Compound	Symmetry	Case	Theory	Remark	Result	measured
Tl2SiS4	P-1	-	r²SCAN+rVV10	-	magnetic moment per atom 0.00 μ_B/atom	-
TiTa₃S₈	P2/m	-	r²SCAN, from the optical spectrum	-	Drude plasma frequency 3.12 eV	-
(031)-oriented Na₆LaSb₃ surface	Immm	-	DFT (r2SCAN)	-	E_surf 0.40 J m-2	-
wurtzite GaSb	P6₃mc	-	HSE06, on the structure from r²SCAN+rVV10, of the electrons alone, at long wavelengths	-	birefringence Δn calculated with HSE06 0.094; index of refraction calculated with HSE06 3.591	GaSb (F-43m): refractive index = 3.8 (optical region)
C49 HfSi₂	Cmcm	spin-orbit: if heavy	Ziman's formula (on r²SCAN's electron-phonon coupling, with PBEsol's spin-orbit correction)	-	(1/ρ)(dρ/dT) of the phonon-limited resistivity at room temperature in r2SCAN with any SOC correction 0.402 % per K	-
cubic Sc2O3	Ia-3	-	DFT (r2SCAN)	-	volume per atom 11.9 A^3/atom	volume = 11.96 Å³/atom (diffraction)
(001)-oriented TiV₆O₁₇ surface	C2/m	-	r²SCAN+D4	-	E_surf 0.08 J m-2	-
Sc4BS3	I4/mmm	spin-orbit: if heavy	phonons alone in r²SCAN, at 300 K	-	electron-phonon resistivity ρ_e-ph at room temperature 24.19 μΩ cm; electron MFP at room temperature (r²SCAN, incl. SOC correction if any) 10.1 nm	-
HfTaMo₂	Fm-3m	-	DFT (r2SCAN)	-	magnetic moment per atom 0.00 μ_B/atom	-
W₇N	I4/mmm	-	DFT (r2SCAN)	-	magnetic moment per atom 0.00 μ_B/atom	-
(101)-oriented Sc₂Zr₈Ir₉AuSb₁₀ surface	Cm	-	r²SCAN+rVV10	may be polar	E_surf 1.90 J m-2	-
bixbyite In₂O₃	-	-	r²SCANh	-	volume per atom 13.0 A^3/atom	volume = 12.94 Å³/atom (diffraction)
Pt₃TiO₈	P6₃mc	temperature: 300, grain: 50	Boltzmann equation in PET-MAD, on a structure that the potential relaxed and DFT didn't	-	proportion of lattice thermal conductivity due to interband phonon tunnelling at room temperature (Boltzmann transport, machine-learned interatomic potential) 0.99 %; four-phonon scattering fraction for heat-carrying phonons at room temperature (BTE, MLIP) 3.0 %; mean free path above which phonons carry half of the heat at room temperature (Boltzmann transport, machine-learned potential) 186.1 nm; κ_L along a at room temperature (MLIP, BTE) 31.31 W/m-K; b-axis lattice thermal conductivity at room temperature (machine-learned interatomic potential, phonon BTE) 31.31 W/m-K; c-axis lattice thermal conductivity at room temperature from the Boltzmann transport equation with a machine-learned potential 15.02 W/m-K	-
Ag₂MgGeS₄	I-4	-	DFT (r2SCAN)	-	volumetric mass density 4.09 g/cm^3; decomposition energy ΔE_d (compound minus competing phases) 3 meV/atom; cohesive energy per atom 3.55 eV atom⁻¹	-
ScTa3O6	R-3	(21-31) surface	DFT (r2SCAN)	-	E_surf 1.09 J m-2	-
RbPd₂P₂	Cmcm	-	r²SCAN, from the Fermi surface	-	mean plasma energy ħω_p 3.38 eV	-
V6O7	R-3	double counting: following, bands: r2scan, kelvin: 600	r²SCAN+DMFT at 600 K	-	thermoelectric power factor S²σ of the paramagnetic phase at 600 K from DMFT 15.6 μW/(cm K²)	-
NaCuMgSiS₄	Pc	-	DFT (r2SCAN)	without LO-TO splitting	highest optical phonon frequency at Γ 540 cm⁻¹	-
(11-20)-oriented rhombohedral GeSe surface	-	-	r²SCAN+rVV10	-	E_surf 0.45 J m-2	-
ZnSiAs₂	I2₁2₁2₁	-	r²SCAN+rVV10	-	formation energy per atom -0.25 eV atom⁻¹	ZnSiAs2 (I-42d): formation enthalpy = -92.9 kJ/mol
V₂Mo₂O₁₁	P1	-	r²SCANh, of the electrons alone, at long wavelengths	-	refractive index n 2.232; birefringence magnitude 0.509	-
Cs2Tl2PdSn2Te9	P4/mbm	-	r²SCAN+rVV10	-	magnetic moment per atom 0.00 μ_B/atom	-
Ba3SiO	I4/mcm	temperature: 300, bands: hse06, doping: 20	Boltzmann transport at a constant relaxation time (r²SCAN's bands fitted to HSE06's, with spin-orbit coupling)	-	n-type Seebeck coefficient S (CRTA, n = 10²⁰ cm⁻³, T = 300 K) -76 μV/K; electron conductivity effective mass m*_c (n = 10²⁰ cm⁻³, T = 300 K) 0.38 mₑ; n-type N_v*K* at room temperature and a carrier density of 10²⁰ cm⁻³ 1.8; maximum n-type power factor at room temperature (τ = 10 fs) 5.0 μW/(cm K²); n-type PF_max (best axis, 300 K, τ = 10 fs) 6.2 μW/(cm K²); ratio of the maximum n-type power factor along the best axis to the worst-axis power factor at the same carrier concentration and 300 K 1.4	-
Mg₂AlNbO₆	R3	-	DD-r²SCANH with spin-orbit coupling	-	difference between the lowest direct and fundamental band gaps (E_dir − E_g) in DD-r2SCANH 0.00 eV	-